{"formula": "monoclinic Sc4TiO4Se4", "sg": "No. 12", "case": "(100) face, 6.6 Å slab", "xc": "vdW-DF-C09", "near-Fermi-level density of states (DOS, window half-width ≈ 0.2 eV) [states/eV per atom]": 0.358}
{"formula": "tetragonal Sr3Fe2O4Cl2", "sg": "No. 139", "experimental value": "ordered moment = 2.82 μB (for Fe)", "xc": "LDA", "near-Fermi-level density of states (DOS, window half-width ≈ 0.4 eV) [states/eV per atom]": 0.408, "electron spin polarization in an energy window around EF [%]": -72.54, "maximum local spin moment [Bohr magnetons]": 3.038}
{"formula": "monoclinic Ba2CaTaO6", "sg": "No. 12", "case": "K_Ca, 1 in every 4 substituted", "xc": "PBEsol", "ΔE_sub [eV]": 6.00}
{"formula": "SrMg2H6", "sg": "P-31m", "case": "Au substituting for Mg, 1 in 6", "xc": "r²SCAN", "net spin magnetic moment per cell [Bohr magnetons]": 0.999, "maximum local spin moment [Bohr magnetons]": 0.243}
{"formula": "Cs2PoCl2Br4", "sg": "I4/mmm", "xc": "r²SCAN", "electron effective mass [m₀]": 0.53}
{"formula": "tetragonal CaRuP", "sg": "No. 129", "case": "(100) face, 12.1 Å slab", "xc": "PET-OMAD-S (machine-learned potential)", "surface energy [J/m2]": 1.25}
{"formula": "Pt2In3", "sg": "P-3m1", "case": "(0001) surface, 16.6 Å film", "xc": "PBEsol", "surface energy [J/m2]": 1.04}
{"formula": "Fe2Al", "sg": "I41/amd", "case": "(001) surface, 5.6 Å film", "xc": "LDA", "near-Fermi-level density of states (DOS, window half-width ≈ 0.2 eV) [states/eV per atom]": 0.859, "electron spin polarization in an energy window around EF [%]": -40.56, "maximum local spin moment [Bohr magnetons]": 2.307}